Computed values

| compound | symmetry | lab value | functional | volume [Å³ per atom] |
|---|---|---|---|---|
| AlIr | R-3m | - | PET-MAD-S 1.6 (machine-learned potential) | 14 |
| Mo1 Si8 W3 | Cmmm, orthorhombic | - | MACE-MPA-0 (machine-learned potential) | 14 |
| Ag3 Au2 Eu1 | Cmmm, orthorhombic | - | MACE-MPA-0 (machine-learned potential) | 22 |
| In4 S3 Se1 | Pm3̄m, cubic | - | LDA | 22 |
| Ge8 S4 Se1 Te3 | Cm, monoclinic | - | LDA | 22 |
| dhcp Co | P6₃/mmc, hexagonal | Co (Fm-3m): volume 11.13 Å³/atom (291 K, diffraction) | GGA-PBE | 11 |
| Al1 Cd3 Mg3 | Cm, monoclinic | - | LDA | 20 |
| Ge2 O12 Si3 Zr1 | P1, triclinic | - | r²SCAN | 14 |